DFT results

PBEsol predicts that W$_{2}$GeP (P4mm) (remark: without LO-TO splitting) has a top zone-centre optical mode of 316 cm⁻¹. HSE06 predicts that Zr$_{2}$NbIr$_{2}$ (Immm) (in the unit cell of Zr$_{2}$NbCo$_{2}$) (remark: without LO-TO splitting) has a top zone-centre optical mode of 327 cm⁻¹. PET-OMat-S (machine-learned potential) predicts that Sn$_{3}$PbSi$_{2}$ (Imm2) (ε$_{biax}$ = +1.2% in the (100) plane) (remark: without LO-TO splitting) has a top zone-centre optical mode of 305 cm⁻¹. PET-OMat-S+D3(BJ) (machine-learned potential) gives Cu$_{2}$MnSiSe$_{4}$ (I$\bar{4}$2m) (remark: without LO-TO splitting) a top zone-centre optical mode of 399 cm⁻¹. r2SCAN predicts that Cu$_{3}$PSe$_{4}$ (copper selenophosphate) (P$\bar{4}$3m) (remark: without LO-TO splitting) has a top zone-centre optical mode of 316 cm⁻¹. PET-OMat-S (machine-learned potential) gives CrCo2Al (Fm-3m) (+2% biaxial strain in the (001) plane) (remark: without LO-TO splitting) a top zone-centre optical mode of 349 cm⁻¹. r2SCAN predicts that BiInO2S (P4mm) (on the lattice of BiGaO2S) (remark: without LO-TO splitting) has a top zone-centre optical mode of 641 cm⁻¹. CHGNet 0.3.0 (machine-learned potential) gives W$_{8}$Hg (I4/mmm) (uniaxial [001] strain of +3.6%) (remark: without LO-TO splitting) a top zone-centre optical mode of 174 cm⁻¹. PBEsol predicts that CdAs2PbO6 (R3) (remark: without LO-TO splitting) has a top zone-centre optical mode of 721 cm⁻¹. PET-MAD-S 1.6 (machine-learned potential) predicts that Ag2SiSeTe2 (Cmc21) (remark: without LO-TO splitting) has a top zone-centre optical mode of 377 cm⁻¹. When unstrained SiS2 (bulk chain structure of edge-sharing tetrahedra, Ibam) is measured, the highest zone-centre phonon is 630 cm⁻¹ (Raman). r2SCAN predicts that tetragonal silicon(IV) sulfide ([110]–[001] shear strain: +2.25%) (remark: without LO-TO splitting) has a top zone-centre optical mode of 547 cm⁻¹. HISS predicts that alpha-ditantalum carbide (P$\bar{3}$m1) ([11$\bar{2}$0]–[1$\bar{1}$00] shear strain: +3.6%) (remark: without LO-TO splitting) has a top zone-centre optical mode of 725 cm⁻¹. PBEsol predicts that In$_{3}$Ga$_{2}$AlSb$_{6}$ (Pmm2) (remark: without LO-TO splitting) has a top zone-centre optical mode of 307 cm⁻¹. PBEsol gives Sr2AgAu4Sb3 (P-4m2) (on the lattice of Ba2AgAu4Sb3) (remark: without LO-TO splitting) a top zone-centre optical mode of 171 cm⁻¹. rVV10 predicts that ZrGeS₂Se₂ (P3̄m1, trigonal) (remark: without LO-TO splitting) has a top zone-centre optical mode of 322 cm⁻¹. SevenNet-0 (machine-learned potential) gives Mg$_{5}$InGa (P4/mmm) (remark: without LO-TO splitting) a top zone-centre optical mode of 218 cm⁻¹.